First-principles data

Calculations on Cu2In2SbSn (P-4m2, No. 115) (+4.5% equibiaxial strain in (001)) with PBE yield a density of states within about 0.2 eV of the Fermi energy of 0.359 states/eV per atom. Calculations on CaCdF2H2 (Cmmm, No. 65) with vdW-DF-C09 yield a conduction-band effective mass of 0.43 mₑ. With PBEsol, we obtain for GaGeInSe4 (I-4m2, No. 119) a N(E_F) of 0.350 states/eV per atom. With LDA, we obtain for AgAu2Pb (P-6m2, No. 187) (0.5 GPa) (remark: doubtful) a density of states within about 0.4 eV of the Fermi energy of 0.344 states/eV per atom. With PBEsol, we obtain for CdHgSSe (P3m1) (+1.6% uniaxial strain along [0001], other dimensions held) a lowest zone-center optical phonon frequency (negative if imaginary) of 28.19 cm⁻¹. With PW91, we obtain for NbSiC2 (P3m1) (remark: doubtful: it includes the strain energy of another functional's geometry) a formation energy per atom of -0.02 eV per atom. With PBEsol, we obtain for ScTaO4 (P-4m2) (at 9 GPa) a cell length a of 3.446 angstrom, a length of lattice vector c of 5.030 angstrom, a theoretical density of 8.060 g/cm^3, a mean NN distance of 2.005 angstrom, a minimum first-shell coordination distance d_min of O of 1.974 angstrom and a longest O–X distance (X = first-shell neighbor) of 2.036 angstrom. Calculations on a 2D form of AgGaSSe with PET-OMat-S (machine-learned potential) yield a mean in-plane stiffness (2D Young's modulus) of 24.32 N/m. With rev-vdW-DF2, we obtain for InBNSb (P3m1) a formation energy per atom of 0.55 eV per atom. With WC, we obtain for ordered Zr0.5Ti0.5O2 (I-4m2, No. 119) a conduction-band effective mass of 0.72 mₑ. With PET-OMat-S (machine-learned potential), we obtain for CoPtNi2 (R-3m) a B_0 of 211 GPa. With AM05, we obtain for Co2Fe3Ni (P4/mmm, No. 123) (-3.6% equibiaxial strain in (001)) a volume per atom of 11.0 A^3/atom. Calculations on As5In6P (Pm, No. 6) ([001]–[100] shear strain: +3%) with MACE-MPA-0 (machine-learned potential) yield a strain-induced change in total energy of 1.536 meV atom⁻¹ and a shear stress τ of 0.556 GPa. With optB86b-vdW, we obtain for cubic BaZrO3 (Pm-3m) (started as Amm2) (remark: doubtful: it includes the strain energy of another functional's geometry) a relative energy vs. the P63/mmc polymorph of -66.80 meV atom⁻¹. Calculations on GeS2Se2Si (P1, No. 1) (P1 site ordering, fraction of unlike pairs = 58%) with mBJ (remark: doubtful) yield a m_h* (harmonic average over directions) of 0.869 mₑ. Calculations on Ba2CaMoO6 (Fm-3m, No. 225) (+1.5% equibiaxial strain in (001)) with PBE yield a theoretical density of 5.445 g/cm^3, a mean NN distance of 2.186 angstrom, a minimum first-shell coordination distance d_min of Ba of 3.007 angstrom, a longest Ba–X distance (X = first-shell neighbor) of 3.039 angstrom and an ε_zz (z normal to the (001) plane) of -0.771 %. Calculations on AlCu2Ni (P2/m, No. 10) with PBE yield a minimum first-shell coordination distance d_min of Ni of 2.515 angstrom and a longest Ni–X distance (X = first-shell neighbor) of 2.726 angstrom. With LDA, we obtain for ordered WS0.75Se1.25 (P3m1, No. 156) (under uniaxial strain of +2.25% in the [0001] direction) a calculated minimum direct band gap of 0.979 eV. Calculations on ZrSSe (P3m1) (on the lattice of SnSSe) with PBE+D3(BJ) (remark: without LO-TO splitting) yield a highest Γ-point phonon frequency of 296 cm⁻¹. In the lab, MgO (Fm-3m) shows a band gap of 7.8 eV (direct). With PBE0@PBE, we obtain for magnesia (MgO) (P4_2/mnm, No. 136) a calculated minimum direct band gap of 5.816 eV. With PBE, we obtain for In2PAs (P-4m2) a relative energy vs. the Cm polymorph of 1.62 meV atom⁻¹. Calculations on ordered Hg0.5Zn0.5S (P3m1, No. 156) (2 GPa) with HSE06@PBE yield a calculated band gap of 1.52 eV. With PBE+D4, we obtain for wurtzite AlSb (P63mc) (-2.4% biaxial strain in the (0001) plane) a strain-induced change in total energy of 13.16 meV atom⁻¹ and a ⟨σ_∥⟩ (tension positive) of -3.121 GPa. Measurements on Co (Fm-3m) find a volume of 11.13 Å³/atom (291 K, diffraction). Calculations on bcc cobalt with EAM (force field) yield a volume per atom of 11.1 A^3/atom.